Computed values

O3 Ru1 Sr1 in #140 (+1.5% biaxial strain in the (110) plane) was studied in MACE-MPA-0 (machine-learned potential), where its V/N equals 12.7 A^3/atom. When unstrained O3 Ru1 Sr1 (Pnma) is measured, the volume is 12.08 Å³/atom (diffraction).
PbTiO2S in P4mm (at 5 GPa) was studied in PET-MAD-S 1.6 (machine-learned potential), where its V/N equals 15.7 A^3/atom.
SrBaZr2O6 in P4/mmm was studied in r²SCAN, where its V/N equals 14.6 A^3/atom.
Within PET-OMat-S (machine-learned potential), In1 N2 Sc1 in #166 (-2.4% biaxial strain in the (0001) plane) is found to have a V/N of 11.9 A^3/atom.
Sr2HfRuO6 in I4/m was studied in r²SCAN, where its V/N equals 12.9 A^3/atom.
H1 Na2 O4 P1 in #4 was studied in r²SCAN, where its V/N equals 11.2 A^3/atom.
HgCd3S2Te2 in P3m1 was studied in Stillinger-Weber (force field), where its V/N equals 29.1 A^3/atom.
Ga1 Ge2 V1 in #160 was studied in LDA, where its V/N equals 15.9 A^3/atom.